Computed values

Calculations on Ba₄BiSb (I4mm) (-2% biaxial strain in the (001) plane) with r²SCAN (remark: doubtful) yield a density of states N(E) averaged over approximately E_F ± 0.2 eV of 0.450 states/eV per atom.
Calculations on Sn₂Si (Imma) (+0.5% uniaxial strain along [010]) with vdW-DF yield a density of states N(E) averaged over approximately E_F ± 0.2 eV of 0.112 states/eV per atom, a ΔE vs. the undeformed cell of 0.148 meV per atom and a σ (uniaxial, tension positive) of 0.284 GPa.
With rev-vdW-DF2, we obtain for Nb₂S₃Se (P3m1) a density of states N(E) averaged over approximately E_F ± 0.2 eV of 0.902 states/eV per atom.
Calculations on Ca₂TiVO₆ (P4/mmm) (on the lattice of Sr2TiVO6) with SCAN yield a density of states N(E) averaged over approximately E_F ± 0.2 eV of 0.191 states/eV per atom, a near-E_F spin polarization of 99.75 % and a max. atomic spin moment m_s of 0.974 Bohr magnetons.
With RPBE, we obtain for Sr₂TiNbO₆ (P4/mmm) (-3% biaxial strain in the (001) plane, other dimensions held) (remark: doubtful: the k-mesh, or the interpolation on it, may be too coarse) a density of states N(E) averaged over approximately E_F ± 0.2 eV of 0.191 states/eV per atom.
Calculations on Hf₂TiMoSi₄ (Pmmm) (at 16 GPa) with PBE yield a density of states N(E) averaged over approximately E_F ± 0.2 eV of 0.596 states/eV per atom.
Calculations on Ag₂Cl₃ (R-3c) with PBEsol yield a density of states N(E) averaged over approximately E_F ± 0.2 eV of 0.976 states/eV per atom.
With PBEsol, we obtain for PdVGeSi (Pm) (on the lattice of PdNiGeSi) a density of states N(E) averaged over approximately E_F ± 0.2 eV of 0.602 states/eV per atom.
With RPBE, we obtain for Cd₂NF (R-3m) (+1% uniaxial strain along [0001]) a density of states N(E) averaged over approximately E_F ± 0.2 eV of 0.130 states/eV per atom, a ΔE vs. the undeformed cell of 0.311 meV per atom and a σ (uniaxial, tension positive) of 0.733 GPa.
Calculations on AuAgCd₂ (Fm-3m) with PBE yield a density of states N(E) averaged over approximately E_F ± 0.2 eV of 0.258 states/eV per atom and a Fermi-surface average of v_F of 14.32 10⁵ m/s.
Calculations on ThSbTe (P4/nmm) with r²SCAN yield a density of states N(E) averaged over approximately E_F ± 0.2 eV of 0.403 states/eV per atom.
Calculations on NbRu₂Al (P4/mmm) with revPBE yield a density of states N(E) averaged over approximately E_F ± 0.2 eV of 0.317 states/eV per atom and a Fermi-surface average of v_F of 4.115 10⁵ m/s.
Calculations on Ba₂TiTe₄ (I4/mmm) with PBEsol (remark: doubtful) yield a density of states N(E) averaged over approximately E_F ± 0.2 eV of 0.190 states/eV per atom.
With GFN1-xTB (tight binding), we obtain for GeSi₄C₄Sn (P3m1) (-1.6% biaxial strain in the (11-20) plane) a density of states N(E) averaged over approximately E_F ± 0.2 eV of 0.103 states/eV per atom, a ΔE vs. the undeformed cell of 7.298 meV per atom and a ⟨σ_∥⟩ (tension positive) of -5.586 GPa.
With r²SCAN, we obtain for YAgSb₂ (P4/nmm) a density of states N(E) averaged over approximately E_F ± 0.2 eV of 0.262 states/eV per atom.
With PBE, we obtain for TiAu (Pm-3m) (on the lattice of TiPd) a density of states N(E) averaged over approximately E_F ± 0.2 eV of 1.311 states/eV per atom, a Fermi-surface average of v_F of 2.833 10⁵ m/s, a near-E_F spin polarization of 23.45 % and a max. atomic spin moment m_s of 0.447 Bohr magnetons. In the lab, unstrained TiAu (orthorhombic Pmma) shows an ordered moment of 0.15 μB (for Ti, neutron diffraction).
Calculations on TiPS₃ (R-3) (-1% biaxial strain in the (0001) plane) with LDA yield a density of states N(E) averaged over approximately E_F ± 0.2 eV of 0.558 states/eV per atom, a near-E_F spin polarization of 9.47 % and a max. atomic spin moment m_s of 0.287 Bohr magnetons.
With SCAN, we obtain for ZrWC₂ (Pmm2) (-1% uniaxial strain along [001]) a density of states N(E) averaged over approximately E_F ± 0.2 eV of 0.683 states/eV per atom and a Fermi-surface average of v_F of 3.100 10⁵ m/s.
Calculations on BaSrFeBiO6 (F-43m) with LDA (remark: not the ground state; doubtful) yield a density of states N(E) averaged over approximately E_F ± 0.2 eV of 0.126 states/eV per atom and a near-E_F spin polarization of -80.97 %.
Calculations on WGe₂ (tungsten digermanide) (I4/mmm) with PW91 yield a density of states N(E) averaged over approximately E_F ± 0.2 eV of 0.279 states/eV per atom and a Fermi-surface average of v_F of 4.613 10⁵ m/s.
Calculations on CoCuAl₂ (P4/mmm) with LAK yield a density of states N(E) averaged over approximately E_F ± 0.2 eV of 0.442 states/eV per atom and a Fermi-surface average of v_F of 4.217 10⁵ m/s.
Calculations on Cu₂AgSn (Fm-3m) with TPSS yield a density of states N(E) averaged over approximately E_F ± 0.2 eV of 0.216 states/eV per atom and a Fermi-surface average of v_F of 12.32 10⁵ m/s.
Calculations on CuO (cupric oxide) (P6₃mc) with PBE yield a density of states N(E) averaged over approximately E_F ± 0.2 eV of 1.120 states/eV per atom and a Fermi-surface average of v_F of 2.277 10⁵ m/s.
Calculations on B2 ruthenium monosilicide (-3% uniaxial strain along [001]) with WC (remark: doubtful) yield a density of states N(E) averaged over approximately E_F ± 0.2 eV of 0.122 states/eV per atom.